| Compound | Space group | Case | Functional | Remark | Calculated energy band gap [eV] | experiment |
|---|---|---|---|---|---|---|
| CrNbWN3 | P3m1 | - | TM | not the ground state; doubtful | 0.00 | - |
| BaAl2O4 | I4_1/a | - | HISS+SOC | - | 5.04 | BaAl2O4 (P63): optical gap = 6.5 eV (roughly, at 10 K, by ultraviolet excitation spectroscopy, on a powder) |
| NaBeSb | P6_3/mmc | - | DD-r²SCANH | - | 1.64 | - |
| chalcopyrite ZnGeAs2 | I-42d | - | LDA | - | 0.22 | band gap = 1.15 eV |
| Na4BrCl3 | Pm-3m | - | HSE06 | - | 6.10 | - |
| ZrRhPdAg | Pmmm | - | HSE12 | - | 0.00 | - |
| SiAs | R-3m | - | rVV10 | - | 0.23 | SiAs (C2/m): band gap = 1.45 eV (powder, diffuse reflectance) |
| InGa3P2As2 | P3m1 | P = 4 GPa | HSE06 | - | 1.53 | - |
| DyPtBi | F-43m | - | optB86b-vdW+U | - | 0.00 | - |
| Cu2MnZrS4 | Fmm2 | - | PBEsol+U | - | 1.69 | - |
| SnSiP2 | I-42d | - | HSE03 | - | 0.00 | - |
| ScAlN2 | Pmmn | - | HSE06 | - | 1.96 | - |